Simulation summary

1. C14H24Si2 (space group C2/m): r2SCAN+rVV10 volume 9.5 Å³ per atom [lab value: volume = 10.27 Å³/atom (173 K, diffraction)]
2. HfTi3Sn2 (space group P-3m1), ordered, space group P-3m1, 43% unlike pairs: rSCAN (remark: doubtful: it includes the strain energy of another functional's geometry) energy of formation -0.31 eV per atom
3. TiPt7 (space group P-6m2): DFT (r2SCAN) elastic constant C33 375.6 GPa, elastic constant C44 40.65 GPa, Poisson's ratio (Hill average) 0.384, longitudinal speed of sound in a polycrystal 4.257 km/s, transverse speed of sound in a polycrystal 1.849 km/s, elastic Debye temperature 250.7 K
4. Ca2Sr2SiGe (space group P-4m2): vdW-DF-C09 (remark: without LO-TO splitting) top optical phonon 221 cm⁻¹
5. KGdTe4 (space group P4/nbm): PET-OMat-S (machine-learned potential) volume 35.5 Å³ per atom [lab value: volume = 33.85 Å³/atom (diffraction)]
6. CaAl2Te4 (space group I422): AM05 mean electron mass 0.29 electron masses
7. Al8P7As (space group Fmm2): MS0 volume 20.9 Å³ per atom
8. Zn5In2S8 (space group I-4m2): SevenNet-0 (machine-learned potential) energy of formation -0.70 eV per atom
9. LaIrSbO6 (space group P312), (0001) plane strained biaxially by -3%: LDA (VWN) net moment 0.10 μB per atom
10. LiRhSe2 (space group P-3m1), at 4 GPa: WC volume 16.6 Å³ per atom
11. MgFeIr (space group Imma), spins up-up-down-down: DFT (r2SCAN) net moment 0.00 μB per atom
12. KTaSe2 (space group P63/mmc): GW (G₀W₀@PBEsol) theoretical band gap 0.98 eV